DFT results

* Co5Al2In (space group Cmmm): r2SCAN meta-GGA magnetic moment 0.8 μ_B/atom
* TaNi<sub>2</sub>Al<sub>3</sub> intermetallic (space group P4/mmm): r2SCAN meta-GGA formation energy per atom -0.6 eV atom⁻¹
* TiW2AlC2 (space group P63/mmc), +3% biaxial strain in the (0001) plane: HSE06 hybrid DFT electronic density of states near the Fermi level (within about 0.4 eV) 0.350 states/eV per atom
* Ni<sub>2</sub>Pd<sub>4</sub>Ge<sub>3</sub> (nickel palladium germanide) (space group Amm2), -1% biaxial strain in the (001) plane: r2SCAN meta-GGA a 3.139 Å, b-axis lattice constant 11.74 Å, length of lattice vector c 6.841 Å, ρ<sub>calc</sub> 10.03 g/cm^3, avg. NN distance r<sub>NN</sub> 2.470 Å, minimum first-shell distance around Ni 2.570 Å
* Sr2AgAuBi2 (space group P-4m2), +2% uniaxial strain along [100], other dimensions held: DFT (PBEsol) electronic density of states near the Fermi level (within about 0.2 eV) 0.100 states/eV per atom, strain energy E<sub>s</sub> 2.608 meV per atom, uniaxial normal stress (compression negative) 1.374 GPa
* Cd3N2 (space group C2/m): r2SCAN meta-GGA average volume per atom 15 Å³ per atom
* ZnTe (zinc telluride) (space group P4<sub>2</sub>/mnm): Hartree-Fock median photon energy hν for optical transitions 11.49 eV
* N (space group C2221): PET-OMAD-S+D3(BJ) (machine-learned potential) (remark: doubtful: it relaxed to a cell whose proportions differ from the given one's by over 8%) average volume per atom 23 Å³ per atom
* CoPt<sub>3</sub> intermetallic (space group C2/m), spins 90° spiral: AM05 electronic density of states near the Fermi level (within about 0.4 eV) 1.531 states/eV per atom, largest atomic spin magnetic moment 1.731 μB, ΔE with respect to the parallel-spin start 226.8 meV per Co atom [experiment: CoPt3 (Cu3Au type, Pm-3m): ordered moment 1.64 μB (for Co, atomically ordered)]
* ClLiO<sub>2</sub> (space group Cmcm): B1WC calculated band gap 4.2 eV
* Sc<sub>3</sub>Ni<sub>4</sub>Zn<sub>2</sub> intermetallic (space group C2/m): PET-OMat-S (machine-learned potential) formation energy per atom -0.4 eV atom⁻¹
* AlInSe<sub>3</sub> (aluminum indium selenide) (space group R3m): HSE06+D3 average volume per atom 25 Å³ per atom
* LaPd<sub>6</sub>Pb intermetallic (space group P4/mmm): OFR2 electronic density of states near the Fermi level (within about 0.2 eV) 0.256 states/eV per atom
* Cd<sub>3</sub>Hg<sub>3</sub>S<sub>3</sub>Se<sub>2</sub>Te (space group Cm): vdW-DF3-opt1 calculated band gap 0.0 eV
* C<sub>18</sub>H<sub>12</sub>F<sub>4</sub> (space group P-1): r²SCAN+D3(BJ) (remark: doubtful) electron effective mass m* 1.84 m0
* PtB (platinum boride) (space group I4<sub>1</sub>/amd): r2SCAN meta-GGA average volume per atom 11 Å³ per atom [experiment: PtB (P63/mmc): volume 9.91 Å³/atom (diffraction)]